Computed values

At the PET-OMat-S (machine-learned potential) level, trigonal Zr3Pt2NiSi3 (zirconium platinum nickel silicide) (space group P3m1, #156) (on the lattice of Ti3Pt2NiSi3) shows an arithmetic mean of the Voigt and Reuss shear moduli of 85.77 GPa, a Hill-averaged Young's modulus of 229.9 GPa, a C11 of 348.5 GPa, a C12 of 183.5 GPa, a C13 of 183.3 GPa and a C33 of 365.8 GPa.

At the GGA-PBEsol level, rhombohedral SnSi6CGe6 (space group R3m, #160) shows an E_f of 0.25 eV/atom.

According to r²SCAN+SOC, CoNi2In3 (space group P4/mmm) has a total magnetic moment per atom of 0.24 Bohr magnetons per atom.

According to r²SCAN-L, tetragonal BaAg2GeSi (space group I4mm, #107) has a volume per atom of 22.6 Å³ per atom.

According to r²SCAN+D3(BJ), SiBr4 (space group C2/c) (at 8 GPa) has a conduction-band effective mass of 1.16 mₑ.

According to r²SCANh, Hf2SnS5Se (space group P3m1) (+1.5% biaxial strain in the (0001) plane) has a calculated lowest direct band-gap energy E_dir of 2.371 eV.

At the r²SCAN level, orthorhombic MgAg2SnTe4 (magnesium silver tin telluride) (space group Aem2, #39) shows an energy relative to the I-4 ordering of 6.020 meV per atom.

At the HSE level, cubic Ba3WO6 (tribarium tungstate) (space group Fm-3m, #225) (at 5 GPa) shows a calculated bandgap energy of 4.15 eV.

At the optB88-vdW level, FePtNiSi3 (space group Pmm2) shows a density of electronic states g(E) within roughly 0.2 eV on either side of the Fermi level of 0.653 states/eV per atom.

At the GGA-PBEsol level, monoclinic SrLaFeSnO6 (space group Pc, #7) (remark: not the ground state; doubtful) shows a directionally averaged hole effective mass (harmonic mean) of 1.238 mₑ.

According to SCAN, wurtzite gallium phosphide has a calculated bandgap energy of 1.70 eV. In the lab, GaP (wurtzite, P63mc) shows a band gap of 2.13 eV (nanostructure, 4 K).

At the HSE level, CsAgCdS2 (space group I-4m2) shows a D_calc of 5.091 g/cm^3, an average nearest-neighbor distance ⟨dNN⟩ of 2.856 Å, a length of lattice vector a of 4.329 Å, a unit cell dimension c of 14.52 Å and an average distance from the S site to its 4 nearest neighbors of 2.639 Å.

According to TPSS, hexagonal La-Y-Ni-Ga compound LaYNi4Ga2 (space group P-6m2, #187) (+1.2% biaxial strain in the (0001) plane) has a density of electronic states g(E) within roughly 0.2 eV on either side of the Fermi level of 0.653 states/eV per atom.

According to revTPSS, tetragonal Y-Hf-Pt compound YHfPt2 (space group P4/mmm, #123) has an avg. Fermi velocity vF of 4.537 10⁵ m/s.

According to r²SCAN, monoclinic Y4Hf3Si3O18 (space group Cm, #8) has an average distance from the Si site to its 6 nearest neighbors of 1.879 Å.

According to DFT-LDA, a 2D sheet of As5P (+1.5% biaxial strain in its plane) has a directionally averaged hole effective mass (harmonic mean) of 0.097 mₑ.

At the GGA-PBEsol level, monoclinic C6H11I3N2O (space group P21/c, #14) shows a length of lattice vector a of 7.379 Å, a length of lattice vector b of 15.22 Å, a unit cell dimension c of 11.62 Å, a D_calc of 2.601 g/cm^3, an average nearest-neighbor distance ⟨dNN⟩ of 1.343 Å and a lattice angle β of the conventional cell of 96.43 deg. Experiment gives it a = 7.165, b = 15.559, c = 11.32 Å (single crystal, 150 K, single-crystal X-ray diffraction, on the paper's own axes).

At the MACE-MPA-0 (machine-learned potential) level, orthorhombic Zr-Fe-Cu compound Zr4FeCu3 (space group Pmmm, #47) shows an E_f of -0.14 eV/atom.

According to HSE, trigonal CsCaBiBr6 (cesium calcium bismuth bromide) (space group P-31m, #162) has an E_f of -1.55 eV/atom.

At the MACE-MPA-0 (machine-learned potential) level, tetragonal V-Mo-Al compound V2MoAl (space group P42/mmc, #131) shows a lowest zone-centre optic mode frequency (negative when imaginary) of 69.98 cm-1.

According to r²SCAN, tetragonal Ti-Pd-Au compound TiPdAu (space group I4mm, #107) (-2% uniaxial strain along [110]) has a density of electronic states g(E) within roughly 0.2 eV on either side of the Fermi level of 0.451 states/eV per atom, an avg. Fermi velocity vF of 4.170 10⁵ m/s, an energy difference ΔE with respect to the unstrained lattice of 5.202 meV per atom and a uniaxial stress (+ tensile, − compressive) of -5.017 GPa.

According to N12, MgNbFeAl (space group F-43m) has a calculated bandgap energy of 0.57 eV.

According to HSE06+D3, triclinic C6H12S2 (space group P-1, #2) (at 1 GPa) has a calculated lowest direct band-gap energy E_dir of 3.371 eV.

At the vdW-DF-cx level, tetragonal RuBi4Br2 (ruthenium bismuth bromide) (space group I4/m, #87) (+2% biaxial strain in the (110) plane) (remark: doubtful: the cells may differ in a second way, such as a distortion that only some of them made, so their differences needn't come from the stated change) shows a conduction-band effective mass of 0.54 mₑ.

According to PBEsol+SOC, tetragonal LaFeO3 (lanthanum ferrite) (space group P4mm, #99) has a total magnetic moment per atom of 0.00 Bohr magnetons per atom. Measurements on LaFeO3 (orthorhombic perovskite, Pnma) find a saturation moment per atom of 0.0088 μB (single crystal, in a saturating field, weak ferromagnetic moment of canted antiferromagnet, bulk).

At the r²SCAN level, MnNi6Mg (space group P-6m2) shows a calculated bandgap energy of 0.00 eV.

According to HISS, monoclinic LaYO3 (lanthanum yttrium oxide) (space group P2/c, #13) has a calculated bandgap energy of 6.11 eV.

According to GGA-PBEsol, rhombohedral Ta-Al compound Ta6Al7 (space group R-3m, #166) (-2% uniaxial strain along [11-20]) has a volume per atom of 15.7 Å³ per atom.

At the r²SCAN level, CdHgSeTe (space group Pmm2) shows a volume per atom of 32.3 Å³ per atom.

According to DFT-LDA, orthorhombic TiSe3 (titanium triselenide) (space group Cmcm, #63) (at 1 GPa) has a volume per atom of 19.9 Å³ per atom.

At the DFT-LDA level, rhombohedral K2InBiI6 (potassium indium bismuth iodide) (space group R3, #146) shows a lowest zone-centre optic mode frequency (negative when imaginary) of 27.35 cm-1.

At the r²SCAN level, trigonal PbMg2Se2Te (space group P3m1, #156) shows a conduction-band effective mass of 0.27 mₑ.